Computed values

Task: estimate the HSE06 hybrid DFT result for hexagonal AgAuAl2O4 (P-6m2, hexagonal) (1 + 1 superlattice).
Answer: calculated band gap E_g 1.52 eV

Task: estimate the HSE06 hybrid DFT result for rhombohedral Pb2Cd3S3Te2 (R3m, rhombohedral).
Answer: calculated band gap E_g 0.65 eV

Q: What does GW (G0W0 from r2SCAN) give for rhombohedral B7P3As2Sb2 (R3m, rhombohedral)?
A: The calculated band gap E_g is 0.76 eV.

Q: What does DD-RSH-CAM+SOC give for monoclinic Ba2Ag5YSe5S (Cm, monoclinic)?
A: The calculated band gap E_g is 2.24 eV.

Task: estimate the HSE06 hybrid DFT result for IrRuCu2Al4 (Cmm2).
Answer: calculated band gap E_g 0.00 eV

Task: estimate the r2SCAN meta-GGA result for PbGe2S2Se (Cmc21) (on the lattice of PbSn2S2Se).
Answer: calculated band gap E_g 1.49 eV

Task: estimate the N12 result for monoclinic In3SeS (P2/m, monoclinic).
Answer: calculated band gap E_g 0.00 eV

Task: estimate the HSE06 hybrid DFT result for TiZrO4 (Pmc21) (on the lattice of TiGeO4).
Answer: calculated band gap E_g 4.75 eV
Measurements on unstrained TiZrO4 (alloy, Pbcn) find a band gap of 3.65 eV (diffuse reflectance at room temperature).

Q: What does HSEsol give for tetragonal NaH2N (P-421m, tetragonal)?
A: The calculated band gap E_g is 4.04 eV.

Q: What does HSE06 hybrid DFT give for Pt3Ge (Pm-3m) (on the lattice of Ni3Ge)?
A: The calculated band gap E_g is 0.00 eV.

Q: What does HSE06 hybrid DFT give for rhombohedral In6NP4As (R3, rhombohedral) (+2% biaxial strain in the (0001) plane, other dimensions held)?
A: The calculated band gap E_g is 0.33 eV.

Task: estimate the HSEsol+SOC result for trigonal AgAuTe2 (P3m1, trigonal).
Answer: calculated band gap E_g 0.00 eV

Q: What does DSH+SOC give for orthorhombic PbLaAgSeTe2 (Cmcm, orthorhombic)?
A: The calculated band gap E_g is 1.26 eV.

Q: What does HSE06 hybrid DFT give for monoclinic K2LiScI5Br (Cm, monoclinic)?
A: The calculated band gap E_g is 3.44 eV.

Q: What does mBJ give for Ge3Se4O2 (P1) (-2.4% biaxial strain in the (010) plane)?
A: The calculated band gap E_g is 2.18 eV.

Q: What does WC give for orthorhombic In3AlP2As2 (Amm2, orthorhombic) (+1.5% uniaxial strain along [001])?
A: The calculated band gap E_g is 0.35 eV.

Task: estimate the PBE0 result for tetragonal sodium tetraiodoindate (I-4, tetragonal).
Answer: calculated band gap E_g 4.58 eV

Task: estimate the AM05 result for tetragonal HfTiN2S (I4mm, tetragonal) (+1% biaxial strain in the (001) plane).
Answer: calculated band gap E_g 0.63 eV

Task: estimate the HSE06 hybrid DFT result for MgZnO2 (I41/amd) (-2.4% uniaxial strain along [001], other dimensions held).
Answer: calculated band gap E_g 3.99 eV
Experiment gives Mg0.5Zn0.5O (alloy) a band gap of 4.5 eV (film).

Q: What does HISS+SOC give for Pb6STe5 (P-3m1)?
A: The calculated band gap E_g is 0.24 eV.

Q: What does HSE06 hybrid DFT give for rhombohedral HgGa4Bi4Se (R3m, rhombohedral)?
A: The calculated band gap E_g is 0.00 eV.

Q: What does LAK give for monoclinic ordered Ge0.8Sn0.2 (C2/m, monoclinic)?
A: The calculated band gap E_g is 0.17 eV.

Task: estimate the DFT (PBEsol) result for monoclinic Sc2CuAgSn2S6 (Cm, monoclinic) (+1% uniaxial strain along [100]).
Answer: calculated band gap E_g 0.59 eV

Q: What does HSE06+D3(BJ) give for monoclinic Sb2N4Se3S (Cm, monoclinic)?
A: The calculated band gap E_g is 0.00 eV.